r²SCAN+rVV10 predicts that monoclinic AuNiNa2O4 (P2/c) has a volume per atom of 12.1 Å^3/atom.
r²SCAN+U+rVV10 predicts that cubic FeK2Cl6 (Fm-3m) has a heat of formation of -1.47 eV atom⁻¹.
r²SCAN+rVV10 gives tetragonal NiTa3Se (P4/mmm) a volume per atom of 17.0 Å^3/atom.
r²SCAN+U gives NaCa2Fe2O5 (P1) a magnetization M of 0.00 μ_B/atom.
diffusion Monte Carlo on cohesion (with LDA's fixed nodes) gives Mg3SeO6 (R-3) a DMC cohesive energy of 4.47 eV atom⁻¹.
r²SCAN gives cubic ZnAuTa (F-43m) a volume per atom of 17.8 Å^3/atom.
r²SCAN+D4 predicts that NH4SiCl3 (R3c) has a magnetization M of 0.00 μ_B/atom.
r²SCAN+rVV10 predicts that SrPbBr4 (I41/amd) has a magnetization M of 0.00 μ_B/atom.
HSE06 predicts that Na2InAlSe4 (I-4) has a calculated Eg^dir of 2.94 eV.
r²SCAN gives hexagonal TlScLi (P6_3/mmc) a ρ of 6.89 g/cm³, a cohesive energy of 2.87 eV atom⁻¹ and a N(EF) of 0.85 per eV per atom.
r²SCAN0 gives cubic KRbBr2 (Fm-3m) a calculated Eg^dir of 6.57 eV, a ρ of 3.55 g/cm³ and a decomposition energy ΔEd (compound minus competing phases) of 45 meV per atom.
r²SCANh gives monoclinic MoNaRbO4 (Cc) a magnetization M of 0.00 μ_B/atom.
GGA-PBEsol predicts that Ba3(AsO4)2 (R-3m) has a volume per atom of 15.5 Å^3/atom. In the lab, it shows a volume of 15.63 Å³/atom (diffraction).
PBEsol with Hubbard-I f levels gives rhombohedral EuPb2SbO6 (R-3) a DFT+Hubbard-I bandgap, when zero or bounded by a 4f state of 2.8 eV.
r²SCAN+D4 predicts that monoclinic CuTe2Br (P2_1/c) has an energy required to release solid Br of 0.83 eV per Br atom and a mass of bromine liberated in step 1 relative to initial sample mass of 20.0 %.
r²SCAN+U predicts that BiMnVO5 (P-1) has a highest magnetic moment on any atom of 4.17 μB, a net magnetization of 0.00 T and an energy by which FM order is favored over the best competing order of -1 meV per magnetic atom.
r²SCAN gives trigonal U2La2O9 (P-3m1) a ρ of 8.22 g/cm³ and a cohesive energy of 6.92 eV atom⁻¹.
r²SCAN predicts that hexagonal Be3BaO4 (P6_322) has a bulk modulus K of 144 GPa.
diffusion Monte Carlo on cohesion (with LDA's fixed nodes) gives Ca2Si (Fm-3m) a DMC cohesive energy of 3.25 eV atom⁻¹.
r²SCAN gives tetragonal Fe3Sr5O10 (P4/mmm) a heat of formation of -2.51 eV atom⁻¹.
r²SCAN+rVV10 gives orthorhombic MnZr2N (Cmcm) a volume per atom of 15.9 Å^3/atom.
r²SCAN gives triclinic Li3RbGeO4 (P-1) a magnetization M of 0.00 μ_B/atom.
r²SCAN predicts that orthorhombic BN (boron nitride) (Amm2) has a heat of formation of -1.28 eV atom⁻¹. Experimentally, BN (phase not stated) has a formation enthalpy of -254.4 kJ/mol (298 K).
r²SCAN predicts that tetragonal Au2SrO4 (I4_1/a) has a shear modulus μ of 45 GPa and a tensile modulus of 119 GPa.
r²SCAN+rVV10 gives rhombohedral La3Li3P4 (R-3m) a heat of formation of -1.42 eV atom⁻¹.
r²SCAN gives Ag2In (Pnma) (no spin) a heat of formation of -0.03 eV atom⁻¹.
PBE+U gives BaCo4SnO7 (I-4) a highest magnetic moment on any atom of 2.35 μB, a net magnetization of 0.00 T and an energy by which FM order is favored over the best competing order of -87 meV per magnetic atom.
GW (G0W0@r²SCAN) predicts that cubic GaIrTiMg (F-43m) (start: r²SCAN) has a calculated Eg of 1.49 eV.
PBEsol+DMFT at 600 K with a fixed double counting predicts that hexagonal TiO (titanium monoxide) (P-62m) (double counting: fixed, kelvin: 600) has a magnetic-ion contribution to the states at the poorer edge of the DMFT gap (0 if there is no gap or a wide band sets it) of 0.0 %.
HSE06 predicts that orthorhombic AuK5O2I2 (Pbam) has a calculated Eg^dir of 3.32 eV.
PBE+U predicts that triclinic Fe2IBr3 (P1) has a heat of formation of -0.66 eV atom⁻¹.
r²SCAN+U+rVV10 gives monoclinic VTi2Cl6 (C2/m) a volume per atom of 22.5 Å^3/atom.